Simulation summary

## Al3S6Y2 (space group No. 5)
r2SCAN meta-GGA results
formation energy: -1.40 eV/atom

## VCrIrSi (space group F-43m)
r2SCAN meta-GGA results
remark: doubtful: it includes the strain energy of another functional's geometry
formation energy: -0.48 eV/atom

## La2Pt4Al3Sn (space group P-4m2)
r2SCAN-L results
remark: doubtful: it includes the strain energy of another functional's geometry
formation energy: -1.09 eV/atom

## BiISr2 (space group No. 166)
DFT (PBEsol) results
formation energy: -1.33 eV/atom

## Ir3Mn (space group No. 194)
r2SCAN+rVV10 results
remark: not the ground state
formation energy: -0.18 eV/atom

## Ag8Au (space group No. 139)
PET-OMat-S (machine-learned potential) results
formation energy: -0.03 eV/atom

## In2PtSc (space group No. 139)
SevenNet-0 (machine-learned potential) results
remark: doubtful: it relaxed to a cell whose proportions differ from the given one's by over 8%
formation energy: -0.67 eV/atom

## AuIn3 (space group No. 59)
TM results
remark: doubtful: it includes the strain energy of another functional's geometry
formation energy: -0.08 eV/atom

## IrAl3 (space group P63/mmc)
r2SCAN+rVV10 results
remark: doubtful: it includes the strain energy of another functional's geometry
formation energy: -0.74 eV/atom

## KO3Ta (space group No. 148)
r2SCAN+rVV10 results
formation energy: -2.91 eV/atom
observed: KO3Ta (perovskite, Pm-3m): formation enthalpy -1408 kJ/mol (powder, calorimetry)

## MgSc2SnO6 (space group P-3m1)
BLYP results
remark: doubtful: it includes the strain energy of another functional's geometry
formation energy: -2.71 eV/atom

## Ag2Au2Mg3 (space group No. 166)
DFT (PBEsol) results
formation energy: -0.39 eV/atom

## Co3Ni (space group No. 59)
HSE06 hybrid DFT results
remark: doubtful: it includes the strain energy of another functional's geometry
formation energy: -0.02 eV/atom

## HfN6W3Zr2 (space group No. 143)
HSE06 hybrid DFT results
remark: doubtful: it includes the strain energy of another functional's geometry
formation energy: -1.08 eV/atom

## Co2Fe3Ni7 (space group No. 5)
r2SCAN meta-GGA results
remark: doubtful: it includes the strain energy of another functional's geometry
formation energy: -0.11 eV/atom

## FeIr12Mn3 (space group No. 229)
DFT-LDA results
remark: doubtful: it includes the strain energy of another functional's geometry
formation energy: -0.08 eV/atom